Calculated properties

When YCo4Ga (F-43m) (-3% uniaxial strain along [001], other dimensions held) is calculated with PET-OMat-S (machine-learned potential) (remark: without LO-TO splitting), the top zone-centre optical mode is 321 cm^-1.
We ran CHGNet 0.3.0 (machine-learned potential) on MnP-type vanadium(II) sulfide (-1% biaxial strain in the (001) plane) (remark: without LO-TO splitting) and found that its top zone-centre optical mode is 441 cm^-1.
We ran GFN1-xTB (tight binding) on In3Al2As4Sb (R3m) (remark: without LO-TO splitting) and found that its top zone-centre optical mode is 319 cm^-1.
We ran MACE-MPA-0 (machine-learned potential) on Sn6SiO8 (F-43m) (at 2.5 GPa) (remark: without LO-TO splitting) and found that its top zone-centre optical mode is 792 cm^-1.
When titanium monosulphide (TiS) (P6_3/mmc) (-3.6% uniaxial strain along [1-100], other dimensions held) is calculated with HSE06 (remark: without LO-TO splitting), the top zone-centre optical mode is 373 cm^-1.
When Na2AgI3 (Immm) is calculated with r2SCAN (remark: without LO-TO splitting), the top zone-centre optical mode is 140 cm^-1.
We ran PBEsol on Tl2HfBr6 (C2/m) (remark: without LO-TO splitting) and found that its top zone-centre optical mode is 201 cm^-1.
When BaCu2O2 (I41/amd) (+6.75% shear strain between [001] and [100]) is calculated with PBEsol (remark: without LO-TO splitting), the top zone-centre optical mode is 612 cm^-1.
When Cu2ZnSiS3Te (Cm) is calculated with PBEsol (remark: without LO-TO splitting), the top zone-centre optical mode is 473 cm^-1.
When Sr2CuO4 (I4/mmm) is calculated with HSE06 (remark: without LO-TO splitting), the top zone-centre optical mode is 533 cm^-1.
When Hf3InB (Pm-3m) is calculated with PET-MAD-S 1.6 (machine-learned potential) (remark: without LO-TO splitting), the top zone-centre optical mode is 560 cm^-1.
We ran GFN1-xTB (tight binding) on Ag2CdI4 (I-42m) (+1.2% biaxial strain in the (100) plane) (remark: without LO-TO splitting) and found that its top zone-centre optical mode is 155 cm^-1.
When LiLu2TaO6 (P2_1/c) (on the lattice of LiLa2TaO6) is calculated with PBEsol (remark: without LO-TO splitting), the top zone-centre optical mode is 704 cm^-1.
We ran PBEsol on LaNiO4 (P-1) (remark: without LO-TO splitting) and found that its top zone-centre optical mode is 896 cm^-1.
When HfNb3C4 (Pm-3m) is calculated with PET-OMat-S (machine-learned potential) (remark: without LO-TO splitting), the top zone-centre optical mode is 591 cm^-1.
When Mo2GaC MAX phase (P6_3/mmc) (+2% uniaxial strain along [1-100]) is calculated with PBEsol (remark: without LO-TO splitting), the top zone-centre optical mode is 625 cm^-1.
We ran HSE06+D3 on InGaS3 (Cmc2_1) (-0.75% biaxial strain in the (010) plane) (remark: without LO-TO splitting) and found that its top zone-centre optical mode is 401 cm^-1.
We ran PBEsol on Ni2AgIn (P4/mmm) (remark: without LO-TO splitting) and found that its top zone-centre optical mode is 232 cm^-1.
When Y2ScInN4 (Pmmm) is calculated with HSE06 (remark: without LO-TO splitting), the top zone-centre optical mode is 615 cm^-1.
When Li4OBr2 (I4/mmm) is calculated with PBEsol+D3 (remark: without LO-TO splitting), the top zone-centre optical mode is 570 cm^-1.
We ran SOGGA on tetragonal barium titanium oxide (P4mm) (-2.4% biaxial strain in the (110) plane) (remark: without LO-TO splitting) and found that its top zone-centre optical mode is 505 cm^-1. Experimentally, unstrained BaTiO3 (tetragonal perovskite, P4mm) has a highest zone-centre phonon of 520 cm⁻¹ (powder, 300 K, Raman spectroscopy).
When KNaAu2Se2 (Amm2) is calculated with HSE06 (remark: without LO-TO splitting), the top zone-centre optical mode is 234 cm^-1.
We ran PBEsol on HfPtPd2 (I4/mmm) (remark: without LO-TO splitting) and found that its top zone-centre optical mode is 189 cm^-1.
We ran PBEsol on Zr2PtIrSi2 (Pmn2_1) (remark: without LO-TO splitting) and found that its top zone-centre optical mode is 394 cm^-1.
We ran HSE06+D3(BJ) on copper aluminum selenide (CuAlSe2) (Pm) (at 0.5 GPa) (remark: without LO-TO splitting) and found that its top zone-centre optical mode is 388 cm^-1.
We ran HSE06 on PdCuAsO (P4/nmm) (remark: without LO-TO splitting) and found that its top zone-centre optical mode is 533 cm^-1.
When Na2Cu2SnTe4 (C2/m) is calculated with PBEsol (remark: without LO-TO splitting), the top zone-centre optical mode is 185 cm^-1.
When Ti3Mg2 (R-3m) is calculated with r2SCAN (remark: without LO-TO splitting), the top zone-centre optical mode is 300 cm^-1.
When Co3TlAl2 (P4/mmm) (on the lattice of Co3GeAl2) is calculated with r2SCAN (remark: without LO-TO splitting), the top zone-centre optical mode is 470 cm^-1.
When TiPtPd2 (Cmcm) is calculated with EAM (force field) (remark: without LO-TO splitting), the top zone-centre optical mode is 259 cm^-1.
When Ca2Sc3GaTe8 (Pm) is calculated with PET-OMat-S (machine-learned potential) (remark: without LO-TO splitting), the top zone-centre optical mode is 253 cm^-1.
We ran PET-OMAD-S (machine-learned potential) on WMo2AlN4 (P3m1) (remark: without LO-TO splitting) and found that its top zone-centre optical mode is 932 cm^-1.